First-principles data

Within HSE06+D3, C16 Zr2Ni [I4/mcm] is found to have a lattice constant a of 6.330 Å and a lattice constant c of 5.170 Å. Measurements on it find a = 6.477, c = 5.241 Å.
Within AM05, buetschliite (K$_2$CaC$_2$O$_6$) is found to have a lattice constant a of 5.394 Å and a lattice constant c of 18.343 Å. In the lab, it shows a = 5.387, c = 18.16 Å (diffraction).
Within DFT-PBE, rock-salt RbI [Fm-3m] is found to have a lattice constant a of 7.490 Å. Experiment gives it a = 7.34 Å (298 K).
Within PBE0, Ca3WO6 [P21/c] is found to have a lattice constant a of 5.531 Å, a lattice constant b of 5.806 Å, a lattice constant c of 9.712 Å and a cell angle β of 124.50 degrees. In the lab, it shows a = 5.54, b = 5.79 Å (powder XRD, on the paper's own axes).
Within PBE+D3, A15 GaMo$_3$ is found to have a lattice constant a of 4.914 Å. Measurements on GaMo3 (Pm-3n) find a = 4.939 Å (65 K, diffraction).
CdEr$_2$S$_4$ [Fd$\bar{3}$m, No. 227] was studied in HSEsol, where its lattice constant a equals 11.053 Å. In experiments on it, a = 11.19 Å (spinel).
Au$_3$Tm [Pmmn, No. 59] was studied in revTPSS, where its lattice constant a equals 4.920 Å, its lattice constant b equals 5.969 Å and its lattice constant c equals 5.078 Å. Experimentally, it has a = 5.068, b = 6.03, c = 4.93 Å (diffraction, on the paper's own axes).
Within DFT-r2SCAN, γ'-MoC [P63/mmc] is found to have a lattice constant a of 3.021 Å and a lattice constant c of 10.590 Å. Experiment gives MoC (P63/mmc) a = 2.932, c = 10.97 Å (γ', TiAs type, 298 K).